Computed values

r2SCAN meta-GGA predicts that ordered Sc0.5Al0.5N (Cmmm, #65) has a V/N of 12.8 Å^3/atom. r²SCAN+SOC predicts that BiCa3H3Sb2Zn3 (R3, #146) has a V/N of 20.0 Å^3/atom. vdW-DF2 predicts that Ga4As2BiP (I-4) has a V/N of 27.5 Å^3/atom. DFT (PBEsol) predicts that GaNi2Ta (P4/mmm, #123) has a V/N of 12.8 Å^3/atom. Experiment gives GaNi2Ta (Fm-3m) a volume of 13.05 Å³/atom (diffraction). DFT (PBEsol) gives CGa4O4 (I-4, #82) a V/N of 13.0 Å^3/atom. r2SCAN meta-GGA gives Al4RhSi2Sr (P4/mmm, #123) a V/N of 18.3 Å^3/atom. GFN1-xTB (tight binding) gives AsGa4NP2 (R3m, #160) (at 6 GPa) a V/N of 19.1 Å^3/atom. r2SCAN meta-GGA gives titanium aluminide (P4/mmm, #123) a V/N of 16.6 Å^3/atom.